DFT results

compound; space group; method; bulk modulus [GPa]; experiment
Li2Ba2ZrSe3S2; C2/m; GGA-PBEsol; 42; -
Sc4SiGeS2; I-4m2; PET-OMat-S (machine-learned potential); 80; -
AlGeP; R3m; GGA-PBEsol; 79; -
hexagonal NaBeP; P-6m2; GGA-PBEsol; 53; -
hexagonal Ni2Si3; P6_3/mmc; r²SCAN; 172; -
rhombohedral CdZn6Te7; R3m; Stillinger-Weber (force field); 50; -
Sr2ZnPAs; P21/m; GGA-PBEsol; 40; -
antifluorite Na2O; -; DFT-LDA; 58; bulk modulus = 55.6 GPa (synchrotron powder X-ray diffraction in a diamond anvil cell)
rhombohedral CdPtH6; R-3; HSE; 27; -
Ti5TaAl2C4; P-3m1; MACE-MPA-0 (machine-learned potential); 151; -
tetragonal LiZn2GaS4; I-42m; GGA-PBEsol; 62; -
trigonal ZnCd3STe3; P3m1; GGA-PBEsol; 44; -